Calculated properties

orthorhombic Ca2BN2Cl (Pnma, orthorhombic); DFT (r2SCAN); heat of formation: -1.8 eV atom⁻¹
Ba3Y2O5F2 (I4/mmm); DFT (r2SCAN); heat of formation: -3.6 eV atom⁻¹
orthorhombic NaIO2F2 (Cmcm, orthorhombic); DFT (r2SCAN); heat of formation: -1.5 eV atom⁻¹ [lab value: formation enthalpy -848.7 kJ/mol (298 K, solution calorimetry)]
FeOTe (Pmma); r2SCAN+rVV10; heat of formation: -0.8 eV atom⁻¹
tetragonal FeMoO4Cl (P4/nmm, tetragonal); r2SCAN+U; heat of formation: -1.7 eV atom⁻¹
monoclinic Cs2H2P2O7 (C2/c, monoclinic); DFT (r2SCAN); heat of formation: -2.2 eV atom⁻¹
orthorhombic CaNbO3 (Pnma, orthorhombic); DFT (r2SCAN); heat of formation: -3.1 eV atom⁻¹
tetragonal ordered Cd0.5Zn0.5S (I-42d, tetragonal); DFT (r2SCAN); heat of formation: -0.9 eV atom⁻¹
monoclinic Tl2PbZrS4 (C2/c, monoclinic); r2SCAN+rVV10; heat of formation: -1.1 eV atom⁻¹
rhombohedral Ca4CoO6 (R-3c, rhombohedral); r2SCAN+U; heat of formation: -2.7 eV atom⁻¹
monoclinic CoGe2F6 (C2/c, monoclinic); r2SCAN+U; heat of formation: -2.2 eV atom⁻¹
rhombohedral PbNiF6 (R-3, rhombohedral); r2SCAN+U; heat of formation: -2.2 eV atom⁻¹